Computed values

compound	symmetry	system	lab value	theory	remark	result
AlBNP	P-6m2	-	-	PBE+D3(BJ)	-	average volume per atom 14.1 Å3/atom
W6PtAl	Pm-3	-	-	EAM (force field)	-	average volume per atom 16.7 Å3/atom
Nb₂CuCo	P4/mmm	-	-	vdW-DF-cx	-	total magnetic moment per atom 0.00 Bohr magnetons per atom
3R-NbS₂	-	-	NbS2 (phase not stated): formation enthalpy = -356 kJ/mol, or -1.23 eV/atom (298.15 K)	rev-vdW-DF2	-	formation energy -1.23 eV/atom
FeCoPdNi	Pmmm	-	-	PBEsol	-	mass density 9.862 g/cm3; mean NN distance 2.527 Å; a 3.562 Å; lattice constant b 3.584 Å; unit-cell parameter c 3.691 Å; mean distance d_avg of the 12 nearest atoms from the Pd site 2.555 Å
CoAg₂Al	P3m1	-0.75% uniaxial strain along [11-20]	-	EAM (force field)	-	average volume per atom 15.5 Å3/atom
Eu₂Rh₃Sn₅	Cmc2₁	-	-	PBE+U	-	formation energy -0.58 eV/atom
HfSTe	-	two-dimensional (2D) nanosheet	-	RPBE	doubtful	IP 4.57 eV
huntite-type LaFe₃B₄O₁₂	-	+1.5% biaxial strain in the (0001) plane	-	rSCAN	not the ground state	total magnetic moment per atom 0.75 Bohr magnetons per atom
Ti₂ZrNbGe₂Si₆	C222	+1.6% biaxial strain in the (010) plane	-	PW91	-	density of states within about 0.4 eV of the Fermi energy 0.297 states/eV per atom
AlB2-type MgB₂	-	+3% uniaxial strain along [1-100]	unstrained MgB2 (P6/mmm): a = 3.086, c = 3.528 Å (powder XRD); unstrained MgB2 (hexagonal, P6/mmm): density = 2.57 g/cm³ (298 K)	PBE	-	a 3.141 Å; unit-cell parameter c 3.509 Å; mass density 2.589 g/cm3; mean NN distance 2.029 Å; shortest Mg nearest-neighbour distance 2.497 Å; longest center-to-vertex distance in the Mg coordination polyhedron 2.543 Å
LiCuI2	Pmn21	-	-	HSEsol	-	calculated lowest direct band-gap energy E_dir 3.383 eV